Task: estimate the PET-OMAD-S (machine-learned potential) result for AlB2-type molybdenum diboride (at 15 GPa).
Answer: K0 336 GPa
When MoB2 (P6/mmm) is measured, the bulk modulus is 317 GPa (powder, synchrotron XRD in a diamond anvil cell to 32.1 GPa).

Task: estimate the SevenNet-l3i5 (machine-learned potential) result for Hf2MoNbN4 (I-4m2).
Answer: K0 281 GPa

Q: What does DFT-PBEsol give for rock-salt magnesium monoxide (+3% shear strain between [001] and [110])?
A: The K0 is 158 GPa.
As measured, unstrained MgO (periclase, Fm-3m) has a bulk modulus of 160 GPa (isothermal).

Q: What does PET-OMAD-S (machine-learned potential) give for AgAlTe2 (I-42d)?
A: The K0 is 47 GPa.

Q: What does DFT-PBEsol give for rock-salt ZrC (Fm-3m) (at 16 GPa)?
A: The K0 is 299 GPa.
Experiment gives ZrC (cubic, Fm-3m) at ambient pressure a bulk modulus of 223 GPa (293 K, polycrystal average from single-crystal data).

Task: estimate the DFT-PBEsol result for ZnTe (F-43m) (-1.5% biaxial strain in the (110) plane).
Answer: K0 56 GPa
Experiment gives unstrained ZnTe (cubic ZnS type, F-43m) a bulk modulus of 51 GPa (mean cation polyhedral modulus, equals crystal's by symmetry).

Q: What does DFT-PBEsol give for rock-salt titanium(III) nitride (Fm-3m) (at 10 GPa)?
A: The K0 is 344 GPa.
As measured, TiN (rock-salt, Fm-3m) at ambient pressure has a bulk modulus of 318 GPa.

Q: What does DFT-PBEsol give for Al2Cu (Immm)?
A: The K0 is 108 GPa.
Measurements on Al2Cu (I4/mcm) find a bulk modulus of 117 GPa (powder, equation of state fit).

Task: estimate the DFT-r2SCAN result for TiWC (I-4m2).
Answer: K0 227 GPa

Q: What does DFT-PBEsol give for NaCl-type scandium monoantimonide?
A: The K0 is 73 GPa.
In the lab, it shows a bulk modulus of 58 GPa.

Task: estimate the PET-OMAD-S (machine-learned potential) result for AgAl (R-3m).
Answer: K0 97 GPa

Q: What does DFT-PBEsol give for fcc metallic silver?
A: The K0 is 120 GPa.
In experiments on it, the bulk modulus is 103.8 GPa (300 K, adiabatic).

Task: estimate the PET-OMAD-S (machine-learned potential) result for gamma-CuI (F-43m).
Answer: K0 49 GPa
When CuI (F-43m) is measured, the bulk modulus is 36.6 GPa (powder, high-pressure neutron diffraction).

Q: What does DFT-r2SCAN give for Mg3InC (Pm-3m)?
A: The K0 is 67 GPa.

Q: What does PET-OMAD-S (machine-learned potential) give for Ta2Co (I4/mcm)?
A: The K0 is 207 GPa.

Q: What does DFT-r2SCAN give for Ag2CuIn (I-4m2)?
A: The K0 is 102 GPa.

Q: What does DFT-PBEsol give for MoRuNiAl (P4mm)?
A: The K0 is 229 GPa.

Task: estimate the DFT-PBEsol result for Ir3Ag (P4/mmm).
Answer: K0 277 GPa

Q: What does DFT-PBEsol give for beryllium (P6_3/mmc)?
A: The K0 is 125 GPa.
Measurements on it find a bulk modulus of 115 GPa (hcp).

Q: What does PET-OMAD-S (machine-learned potential) give for LiRuIn2 (Fm-3m)?
A: The K0 is 104 GPa.

Q: What does DFT-PBEsol give for BaAlSiH (P3m1) (-0.8% uniaxial strain along [0001])?
A: The K0 is 54 GPa.

Q: What does DFT-PBEsol give for antifluorite sodium monoxide (at 2.5 GPa)?
A: The K0 is 60 GPa.
In the lab, Na2O (Fm-3m) at ambient pressure shows a bulk modulus of 55.6 GPa (synchrotron powder X-ray diffraction in a diamond anvil cell).

Q: What does DFT-PBEsol give for TiRe (Pm-3m)?
A: The K0 is 250 GPa.

Q: What does DFT-PBEsol give for ScYN2 (P4/nmm)?
A: The K0 is 183 GPa.